Computed values

Task: estimate the r²SCAN result for a (10-14)-oriented surface of Fe-Ni compound Fe₅Ni₂ (R-3m).
Answer: surface energy σ 2.30 J m-2

Task: estimate the HSE06 result for RbCaBr₃ (rubidium calcium tribromide) (Pnma).
Answer: theoretical minimum direct energy gap 5.57 eV

Task: estimate the r2SCAN+rVV10 result for the (100) surface of AgTe3 (Im-3m).
Answer: surface energy σ 0.37 J m-2

Experiment gives Cu3Mo2O9 (Pnma) an ordered moment of 0.74 μB (for Cu, the largest of the copper sites' moments, at 1.6 K, by neutron diffraction, on a powder).
Task: estimate the r²SCAN result for Cu3Mo2O9 (Pnma).
Answer: maximum local magnetic moment 0.68 μ_B, J_s 0.00 T and FM stabilisation energy against the most favourable competing order -17 meV per magnetic atom

Q: What does AFQMC on cohesion (against r2SCAN) give for thallium mercury tin sulfide (Tl₂HgSnS₄) (I-42m)?
A: The AFQMC correction to the cohesive energy is 0.14 eV atom⁻¹.

Q: What does r²SCAN give for a (010)-oriented surface of Ti-Cu compound TiCu₃ (Pmmn)?
A: The work function Φ is 4.55 eV.

Q: What does r2SCAN+rVV10 give for Cd₃AsI₃ (Pm)?
A: The shear modulus is 7.5 GPa and the Young's modulus (Y) is 20 GPa.

Q: What does r²SCAN give for the Mg-Zr-Fe compound MgZr₃Fe₈ (R3m)?
A: The atomic volume is 14.6 Å³/atom.

Q: What does derived from the RPA on the volume (on r2SCAN's orbitals) give for lanthanum nickel hydride (LaNi₂H₆) (P6/mmm)?
A: The density calculated in the random-phase approximation is 5.934 g/cm^3.

Q: What does r2SCAN+U give for double perovskite Ba2MnWO6 (Fm-3m)?
A: The theoretical energy band gap is 2.43 eV.

Q: What does PBEsol+DMFT at 600 K with a fixed double counting, paramagnetic give for scandium nickel arsenide (ScNi₄As₂) (P4₂/mnm)?
A: The band gap of the paramagnetic state from DMFT is 0.0 eV, the m*/m_band (DMFT) is 1.37, the linear specific-heat coefficient γ (DMFT, per f.u.) is 12.3 mJ/(mol K²), the largest unscreened (instantaneous) local moment along one axis within DMFT is 0.99 μ_B and the DMFT long-time local moment along one axis in the paramagnetic state, maximum over sites is 0.09 μ_B.

Task: estimate the r²SCAN result for Sr₂Ge (distrontium germanide) (Fm-3m).
Answer: mass density 3.69 g/cm^3, E_compound − E_competing phases 7 meV/atom and cohesive energy E_c 3.13 eV atom⁻¹